First-principles data

Sn2CoZr6 (P-62m)
functional: r2SCAN meta-GGA
bulk modulus B: 116 GPa

MgHfO3 (R3c), (02-21) surface
functional: r2SCAN+rVV10
surface energy: 2.2 J m-2

ZnCu6Ge (P-6m2)
functional: r2SCAN meta-GGA
shear modulus: 48 GPa
Young's modulus of elasticity: 129 GPa

ZrHf5N5 (C2/m), Al at infinite dilution
functional: r2SCAN meta-GGA
Al solution enthalpy: 1.85 eV
solution energy of Al at the solubility limit: 2.53 eV
Al solute misfit volume ΔV: -6.5 Å3

CuAg2PS4 (Pmn21)
functional: derived from a search for surface states (r2SCAN)
remark: may differ on a face or cut of like energy
semilocal Eg(surface)/Eg(bulk): 100 %

TiCaLi2O4 (I-42m)
functional: G0W0@r2SCAN
theoretical fundamental band gap from G₀W₀: 7.27 eV

GaNi2Sc (Fm-3m)
functional: r2SCAN+rVV10
shear modulus: 59 GPa
Young's modulus of elasticity: 157 GPa

La10S19 (P42/n)
functional: r2SCAN+rVV10
crystal density: 4.89 g/cm³
formation energy ΔEcp relative to the most competing phases: 0 meV per atom
E_coh: 5.72 eV/atom

(101)-oriented FeB-type CuLa surface
functional: the study of adsorption in BEEF-vdW (on RPBE's structures)
standard deviation of the oxygen adsorption energy over the BEEF-vdW ensemble: 0.36 eV

Pt8Ru (I4/mmm)
functional: r2SCAN meta-GGA
theoretical bandgap energy: 0.0 eV

Hf4CoGe (P4/mcc)
functional: r2SCAN meta-GGA
mean atomic volume: 19 Å³ per atom

W7RuS16 (Amm2)
functional: HSE06+D3
mean atomic volume: 17 Å³ per atom

TmSm2Si2 (P4/mbm), F_i
functional: r2SCAN meta-GGA
remark: 4f moments left out
F binding energy (one added atom): 5.30 eV
V(host + one F atom) − V(host): 0.7 Å3
net cell magnetic moment change ΔM for one added F atom: -0.18 μ_B

Al5Mn2Sc (I4/mmm)
functional: DFT (PBEsol)
weighted surface energy of the Wulff shape: 1.81 J m-2
degree of flatness of the equilibrium particle shape: 1.1
elongation of the equilibrium crystal habit: 1
nanoparticle formation energy (size 5 nm): -0.114 eV/atom

Ta2Cu (I4/mmm), (116) surface
functional: r2SCAN meta-GGA
vacuum work function: 4.1 eV

HfSc5C4 (C2/m)
functional: r2SCAN meta-GGA
crystal density: 4.82 g/cm³
formation energy ΔEcp relative to the most competing phases: 20 meV per atom
E_coh: 6.38 eV/atom
total density of states (TDOS) at EF: 0.19 per eV per atom

Th3SrAs4 (Pmmm)
functional: r2SCAN+rVV10
mean atomic volume: 28 Å³ per atom

Sc7Hf16VN16 (Fmmm)
functional: r2SCAN meta-GGA
remark: the magnetic order is undecided
net spin moment: 0.0 Bohr magnetons per atom

(20-21)-oriented Ru3Tc surface (P63/mmc)
functional: r2SCAN meta-GGA
vacuum work function: 4.9 eV

CrB-type SrGe
functional: r2SCAN meta-GGA
shear modulus: 31 GPa
Young's modulus of elasticity: 74 GPa

Al3Pd5 (I4/mmm)
functional: r2SCAN meta-GGA
mean E_vac for a set of vacancies: 0.58 eV

LaBiOS2 (P4/nmm)
functional: HSE06 hybrid DFT
theoretical bandgap energy: 1.2 eV
expt.: band gap 1.0 eV (tetragonal layered, CeOBiS2 type, powder, diffuse reflectance)

Cd3SeS2 (Fdd2)
functional: r2SCAN+rVV10
crystal density: 5.09 g/cm³
formation energy ΔEcp relative to the most competing phases: 5 meV per atom
E_coh: 2.90 eV/atom

V5Ga2C3 (R-3m), dilute O solute
functional: r2SCAN meta-GGA
C-site substitutional solution enthalpy of O: -2.43 eV
E_sol(O_C) at the solubility limit: 1.39 eV
volume change per O atom substituting for C: 0.6 Å3